First-principles data

With r2SCAN+D3(BJ), we obtain for ordered AlP₀.₄As₀.₆ (Cm) (remark: doubtful: it includes the strain energy of another functional's geometry) a ΔE_f of -0.65 eV per atom.

When Li3PO4 (Pnma) is measured, a = 10.53, b = 6.12, c = 4.93 Å (diffraction, on the paper's own axes) and the density is 2.45 g/cm³ (orthorhombic (S1_2)). Calculations on gamma-Li₃PO₄ with PBE yield a lattice parameter a of 10.56 Å, a cell length b of 6.148 Å, a c-axis lattice parameter of 4.980 Å, a calculated density of 2.378 g/cc and an average nearest-neighbor distance of 1.702 Å.

Calculations on ordered Mg₀.₂₅Hg₀.₂₅Zn₀.₅Te (P-4m2) (under uniaxial strain of -1.5% in the [100] direction) with PET-OMat-S (machine-learned potential) yield an energy relative to the unstrained structure of 1.019 meV atom⁻¹ and a σ_uniaxial (tensile > 0) of -0.689 GPa.

Calculations on TaVO5 (C2/m) (+2% biaxial strain in the (001) plane, other dimensions held) with PET-OMat-S (machine-learned potential) yield an energy relative to the unstrained structure of 10.71 meV atom⁻¹ and an avg. in-plane stress (+ = tension) of 4.897 GPa.

With MACE-MPA-0 (machine-learned potential), we obtain for Cs2SnCdCl6 (P4/mmm) an elastic constant C44 of 9.60 GPa, a ν_VRH of 0.281, a polycrystalline longitudinal sound velocity of 3.332 km s⁻¹, a transverse acoustic velocity v_T in polycrystalline form of 1.838 km s⁻¹ and an elastic Debye temperature θ_D of 190.3 K.

With PET-MAD-S 1.6 (machine-learned potential), we obtain for HgZn₅SeTe₅ (P3m1) a bulk modulus B_0 of 47 GPa.

With WC, we obtain for RuCu₂ (Fm-3m) a net magnetic moment μ of 0.54 μ_B/atom.

With GFN1-xTB (tight binding), we obtain for ordered Ge₀.₁Si₀.₉ (R3m) a bulk modulus B_0 of 83 GPa.

Measurements on Si (Fd-3m) find a band gap of 1.11 eV (diamond, 298 K). Calculations on diamond cubic Si (Fd-3m) with PBEsol0 yield a computed bandgap energy of 1.95 eV.

Calculations on HfNbCN (P3m1) with PET-OMAD-S (machine-learned potential) yield an elastic constant C44 of 118.9 GPa, a ν_VRH of 0.266, a polycrystalline longitudinal sound velocity of 6.461 km s⁻¹, a transverse acoustic velocity v_T in polycrystalline form of 3.648 km s⁻¹ and an elastic Debye temperature θ_D of 539.9 K.

With PBEsol, we obtain for Sb₂AlAs₃ (P3m1) a ΔE_f of 0.06 eV per atom.

With r2SCAN, we obtain for Ga3AsP2O12 (C2) (+1.6% biaxial strain in the (001) plane, other dimensions held) a m_e* of 0.58 m_e.